Calculated properties

* orthorhombic ordered Cd0.25Zn0.75O in Amm2, constrained to the MgZn3O4 lattice: DFT-PBEsol computed band gap 0.30 eV; vs lab value: Cd0.25Zn0.75O (alloy, P63mc): band gap 2.46 eV (film, near-band-edge luminescence)
* tetragonal Fe2As (diiron arsenide) in P4/nmm: WC magnetization M 1.06 μB per atom
* tetragonal SiO2 (silicon dioxide) in I-4m2, (100) plane strained biaxially by +1.5%: non-SCC DFTB (tight binding) strain energy 3.374 meV/atom, mean in-plane stress σ∥ (positive = tensile) 1.816 GPa
* zinc-blende AlP in F-43m, +1.2% uniaxial strain along [110]: DFT-r2SCAN volume per atom 20.7 Å^3/atom
* rhombohedral BiSbSeTe2 in R3m, under biaxial strain of +3.6% in the (0001) plane, other dimensions fixed: PBE0@PBE (remark: doubtful: the step to a band edge, which was taken from another method's bands, may not hold here) computed minimum direct energy gap 0.240 eV
* Cd2AsI in P-6m2: DFT-PBE density of states N(E) averaged over approximately EF ± 0.2 eV 0.227 states/eV per atom, average Fermi velocity 4.747 10⁵ m/s
* TaVSi4 in P2, +1% biaxial strain in the (001) plane: DFT-r2SCAN density of states N(E) averaged over approximately EF ± 0.4 eV 0.366 states/eV per atom
* ScZnAlO4 in R3m: SCAN (remark: doubtful) mh* (harmonic average over directions) 1.780 m_e
* ZrPtS3Se, sheet: DFT-r2SCAN (remark: doubtful) VBM depth below vacuum 6.43 eV
* tetragonal copper zinc scandium selenide CuZn2ScSe4 in I-42m, (001) plane strained biaxially by -3%: DFT-HSE06 computed minimum direct energy gap 2.676 eV
* Si3GeO8 in P4/mmm: DFT-r2SCAN volume per atom 8.0 Å^3/atom
* tetragonal CsPbClBr2 in P4/mmm, external pressure of 2 GPa: GW (G₀W₀@PBE) computed minimum direct energy gap 2.495 eV; vs lab value: CsPbClBr2 (alloy, Pnma) at ambient pressure: band gap 2.59 eV